Simulation summary

GeSi2 in Cm
functional: PET-MAD-S 1.6 (machine-learned potential)
polycrystalline shear modulus in the Voigt-Reuss-Hill approximation: 50.65 GPa
Young's modulus E in the Hill approximation: 125.9 GPa

rocksalt CrN in Fm-3m
functional: PET-OMat-S (machine-learned potential)
remark: not the ground state
polycrystalline shear modulus in the Voigt-Reuss-Hill approximation: 136.1 GPa
Young's modulus E in the Hill approximation: 333.3 GPa
C11: 454.4 GPa
C12: 75.72 GPa
C44: 108.8 GPa
Poisson's ratio from the Hill-averaged bulk and shear moduli: 0.225
observed: Young's modulus = 400 GPa (B1-NaCl); CrN (Fm-3m): C11 = 540 GPa (film, X-ray diffraction strain analysis of a polycrystalline coating), Poisson's ratio = 0.22 (film)

Sn2AuCu5 in Amm2
functional: PET-OMAD-S (machine-learned potential)
polycrystalline shear modulus in the Voigt-Reuss-Hill approximation: 31.81 GPa
Young's modulus E in the Hill approximation: 87.15 GPa
Poisson's ratio from the Hill-averaged bulk and shear moduli: 0.370
longitudinal wave speed c_L in a polycrystal: 3.813 km/s
polycrystalline transverse sound velocity: 1.733 km/s
Θ_D (elastic): 237.2 K

ZnCdNCl in P3m1
functional: PBE+D3(BJ)
remark: doubtful
polycrystalline shear modulus in the Voigt-Reuss-Hill approximation: 4.59 GPa
Young's modulus E in the Hill approximation: 13.33 GPa
C11: 75.11 GPa
C12: 72.30 GPa
C13: 19.27 GPa
C33: 61.72 GPa

Si7C in P-43m
functional: PET-OMat-S (machine-learned potential)
polycrystalline shear modulus in the Voigt-Reuss-Hill approximation: 65.29 GPa
Young's modulus E in the Hill approximation: 161.5 GPa
C11: 167.1 GPa
C12: 69.91 GPa
C44: 79.59 GPa
Poisson's ratio from the Hill-averaged bulk and shear moduli: 0.237

VO2 in P21/c
functional: PET-OMat-S (machine-learned potential)
polycrystalline shear modulus in the Voigt-Reuss-Hill approximation: 97.66 GPa
Young's modulus E in the Hill approximation: 254.4 GPa
Poisson's ratio from the Hill-averaged bulk and shear moduli: 0.302
longitudinal wave speed c_L in a polycrystal: 8.530 km/s
polycrystalline transverse sound velocity: 4.540 km/s
Θ_D (elastic): 708.4 K
observed: Debye temperature = 700 K (calorimetric, from heat capacity at 50-100 K, vacuum adiabatic calorimetry)

NbCr2TiO8 in Cmmm
functional: PET-OMat-S (machine-learned potential)
polycrystalline shear modulus in the Voigt-Reuss-Hill approximation: 93.61 GPa
Young's modulus E in the Hill approximation: 243.1 GPa
Poisson's ratio from the Hill-averaged bulk and shear moduli: 0.298
longitudinal wave speed c_L in a polycrystal: 8.303 km/s
polycrystalline transverse sound velocity: 4.451 km/s
Θ_D (elastic): 667.1 K

Sc3Si2Cl in P-3m1
functional: PET-OMAD-S (machine-learned potential)
polycrystalline shear modulus in the Voigt-Reuss-Hill approximation: 30.56 GPa
Young's modulus E in the Hill approximation: 78.50 GPa
C11: 89.53 GPa
C12: 44.27 GPa
C13: 43.36 GPa
C33: 106.3 GPa

GaCsF4 in I-4m2
functional: PET-MAD-S 1.6 (machine-learned potential)
polycrystalline shear modulus in the Voigt-Reuss-Hill approximation: 8.38 GPa
Young's modulus E in the Hill approximation: 21.99 GPa
C11: 36.11 GPa
C12: 10.04 GPa
C13: 14.94 GPa
C33: 25.03 GPa

TiSi2C3 in P63mc
functional: PET-MAD-S 1.6 (machine-learned potential)
polycrystalline shear modulus in the Voigt-Reuss-Hill approximation: 121.9 GPa
Young's modulus E in the Hill approximation: 301.4 GPa
C11: 401.2 GPa
C12: 104.6 GPa
C13: 66.47 GPa
C33: 434.9 GPa

Al2NP in R3m
functional: PET-OMat-S+D3(BJ) (machine-learned potential)
polycrystalline shear modulus in the Voigt-Reuss-Hill approximation: 61.23 GPa
Young's modulus E in the Hill approximation: 156.3 GPa
C11: 194.8 GPa
C12: 54.25 GPa
C13: 73.59 GPa
C33: 276.2 GPa

CdI2-type MgI2
functional: PBE+D4
polycrystalline shear modulus in the Voigt-Reuss-Hill approximation: 10.50 GPa
Young's modulus E in the Hill approximation: 26.30 GPa
C11: 49.57 GPa
C12: 13.99 GPa
C13: 6.36 GPa

VPt3 in Pm-3m
functional: MACE-MPA-0 (machine-learned potential)
polycrystalline shear modulus in the Voigt-Reuss-Hill approximation: 116.2 GPa
Young's modulus E in the Hill approximation: 302.9 GPa
C11: 374.3 GPa
C12: 197.2 GPa
C44: 139.4 GPa
Poisson's ratio from the Hill-averaged bulk and shear moduli: 0.303

Al3Ga4As7 in R3m
functional: PET-OMat-S (machine-learned potential)
polycrystalline shear modulus in the Voigt-Reuss-Hill approximation: 39.16 GPa
Young's modulus E in the Hill approximation: 97.20 GPa
Poisson's ratio from the Hill-averaged bulk and shear moduli: 0.241
Vickers hardness H_V from an empirical formula: 5.914 GPa
longitudinal wave speed c_L in a polycrystal: 5.091 km/s
polycrystalline transverse sound velocity: 2.974 km/s

GaAlSb2 in R3m
functional: LDA
polycrystalline shear modulus in the Voigt-Reuss-Hill approximation: 33.29 GPa
Young's modulus E in the Hill approximation: 83.41 GPa
C11: 106.2 GPa
C12: 34.22 GPa
C13: 28.29 GPa

ZrCrAgTe4 in P2/m
functional: SevenNet-l3i5 (machine-learned potential)
polycrystalline shear modulus in the Voigt-Reuss-Hill approximation: 10.90 GPa
Young's modulus E in the Hill approximation: 29.46 GPa
Poisson's ratio from the Hill-averaged bulk and shear moduli: 0.351
longitudinal wave speed c_L in a polycrystal: 2.738 km/s
polycrystalline transverse sound velocity: 1.311 km/s
Θ_D (elastic): 143.7 K